First-principles data

cubic SrTiO3 | DFT (PBE) | wavenumber of the lowest-lying optical phonon at the Brillouin zone centre (negative if imaginary): -135.0 cm-1 | relative permittivity εr (electronic contribution, averaged over directions): 6.355 | isotropically averaged refractive index n(λ → ∞): 2.521 | birefringence Δn (ne − no): 0.000; vs lab value: electronic permittivity = 5.2 (perovskite), refractive index = 2.38 (cubic, at 656.3 nm); SrTiO3 (phase not stated): size of the birefringence = 0.0024 (single crystal, fully 18O-substituted, approximate low-temperature maximum, under 1.40 kV/cm along [110], rotating analyzer)
ordered Ge0.5Si0.5O2 (C2), ε_biax = +2% in the (010) plane | DFT (PBE) | cell volume per atom: 16.8 Å³/atom
Mo6TiPt (Pm-3) | DFT (PBEsol) | formation enthalpy: -0.12 eV atom⁻¹
ordered Hf0.5Zr0.5I4 (P2) | DFT (PBE) | hole eff. mass (directional harmonic avg.): 0.654 m₀
K2HgO2 (I4/mmm) | DFT (PBEsol) | cell volume per atom: 21.1 Å³/atom; vs lab value: volume = 21.47 Å³/atom (diffraction)
SnSi5C6 (P3m1), +0.75% biaxial strain in the (0001) plane | GFN1-xTB (tight binding) | electron effective mass m*: 0.82 m₀
ordered Sn0.125Si0.375Ge0.5 (P3m1), ε_biax = -1% in the (11-20) plane | GFN1-xTB (tight binding) | average DOS within approximately ±0.2 eV of the Fermi level: 0.063 states/eV per atom | total energy per atom referenced to zero strain: 1.864 meV atom⁻¹ | average in-plane stress (σxx + σyy)/2 (tensile > 0): -1.178 GPa
ordered Mg0.5Zn0.5HF (Cmmm) | PET-MAD-S 1.6+D3(BJ) (machine-learned potential) | wavenumber of the lowest-lying optical phonon at the Brillouin zone centre (negative if imaginary): 90.21 cm-1
ordered HgS0.75Te0.25 (P-4m2), Pmm2-ordered | DFT (PBEsol) | a-axis length: 4.289 Å | cell length c: 12.01 Å | density: 7.710 g/cm³ | mean nearest-neighbour distance: 2.594 Å
monoclinic WO3 (P21/c) | DFT (PBEsol) (remark: doubtful: the result may have an error that comes from the set-up or the analysis) | distance from O to its farthest first-shell neighbor: 2.025 Å
ordered Sn0.5Si0.5O2 (P-6m2) | LAK (remark: doubtful: it includes the strain energy of another functional's geometry) | formation enthalpy: -2.23 eV atom⁻¹
ZrC (R-3m) | DFT (PBEsol) | average DOS within approximately ±0.2 eV of the Fermi level: 0.600 states/eV per atom
GaN, ε_biax = +1.5% in the (0001) plane | GFN1-xTB (tight binding) | wavenumber of the lowest-lying optical phonon at the Brillouin zone centre (negative if imaginary): 96.23 cm-1
Sr2CuWSe6 (Fm-3m) | DFT (PBE) | average DOS within approximately ±0.2 eV of the Fermi level: 0.631 states/eV per atom
La4O3S3 (P2/m), at a pressure of 6 GPa | DFT (PBEsol) (remark: doubtful) | hole eff. mass (directional harmonic avg.): 0.629 m₀
Sn3Ge8Si3 (Cm), +0.75% uniaxial strain along [001] | SevenNet-0 (machine-learned potential) | cell volume per atom: 25.3 Å³/atom
CsSbI4 (Cmmm) | DFT (PBEsol) | electron effective mass m*: 0.56 m₀
L10 TiGa (P4/mmm) | DFT (PBEsol) | cell volume per atom: 15.1 Å³/atom
ordered W0.25Mo0.75N (P-3m1), ε_biax = +2% in the (0001) plane | PET-OMAD-S (machine-learned potential) | total energy per atom referenced to zero strain: 14.07 meV atom⁻¹ | average in-plane stress (σxx + σyy)/2 (tensile > 0): 11.14 GPa
FePt3Pd2 (Pmmm) | DFT (PBE) | density: 15.77 g/cm³ | mean nearest-neighbour distance: 2.721 Å | a-axis length: 2.769 Å | b lattice parameter: 3.878 Å | cell length c: 16.75 Å | ⟨d⟩ from the Pd site to its 12 NNs: 2.781 Å
PbSi5C4Ge2 (Pmm2) | DFT (PBE) | density: 4.997 g/cm³ | mean nearest-neighbour distance: 2.085 Å | a-axis length: 3.442 Å | b lattice parameter: 3.454 Å | cell length c: 15.12 Å | ⟨d⟩ from the Pb site to its 4 NNs: 2.280 Å
LaLuAl2O6 (I-42m), ε_biax = +1% in the (001) plane | MACE-MPA-0 (machine-learned potential) | total energy per atom referenced to zero strain: 1.974 meV atom⁻¹ | average in-plane stress (σxx + σyy)/2 (tensile > 0): 2.926 GPa
SnCuO2 (P4mm) | PBEsol+D3(BJ) | average DOS within approximately ±0.2 eV of the Fermi level: 0.397 states/eV per atom | mean magnitude of the group velocity on the Fermi surface: 3.465 10⁵ m/s
Al2InN3 (C2/m) | DFT (LDA) | cell volume per atom: 9.7 Å³/atom
cubic CsPbBr3 (Pm-3m), +5.4% shear strain between [001] and [110] | HSE06@PBE | calculated bandgap energy: 1.89 eV
KTaS3 (R3m), at a pressure of 6 GPa | PET-OMAD-S (machine-learned potential) (remark: doubtful) | cell volume per atom: 20.9 Å³/atom
YGa2N3 (Immm) | DFT (PBE) | formation enthalpy: -0.66 eV atom⁻¹
ThFe2 (Fd-3m) | MACE-MPA-0 (machine-learned potential) | cell volume per atom: 16.8 Å³/atom; vs lab value: ThFe2 (I4/mmm): volume = 26.69 Å³/atom (diffraction)
Sc3CoC4 (Immm), ε_biax = +4.5% in the (001) plane | optB88-vdW | average DOS within approximately ±0.2 eV of the Fermi level: 0.478 states/eV per atom
macedonite (PbTiO3) | DFT (PBEsol) | cell volume per atom: 12.7 Å³/atom; vs lab value: volume = 12.66 Å³/atom (90 K, diffraction)
Ti5Nb2C3N4 (R3m), at a pressure of 16 GPa | DFT (r2SCAN) | calculated bandgap energy: 0.00 eV
Mg3Ag13 (P4mm) | PET-OMAD-S (machine-learned potential) (remark: without LO-TO splitting) | highest optical phonon frequency at Γ: 230 cm-1